Calculations on L21-TiNi2Al with PBEsol yield a heat of formation of -0.64 eV/atom.
Calculations on SnSi7 (Pmm2) (at 2 GPa) with PBEsol yield a length of lattice vector a of 3.903 Å, a b lattice parameter of 7.825 Å, a unit cell dimension c of 5.522 Å, a calculated density of 3.105 g/cc and an avg. NN distance rNN of 2.361 Å.
Calculations on CdZn3O4 (Amm2) (+4.5% biaxial strain in the (001) plane) with SevenNet-l3i5+D3(BJ) (machine-learned potential) (remark: without LO-TO splitting) yield a highest phonon wavenumber at q = 0 (without LO–TO splitting) of 518 cm⁻¹.
Calculations on wurtzite InAs (P63mc) (-1% uniaxial strain along [1-100]) with PBE (remark: without LO-TO splitting) yield a highest phonon wavenumber at q = 0 (without LO–TO splitting) of 203 cm⁻¹. In the lab, InAs (P63mc) shows a highest zone-centre phonon of 217.2 cm⁻¹ (nanostructure, 78 K, Raman scattering).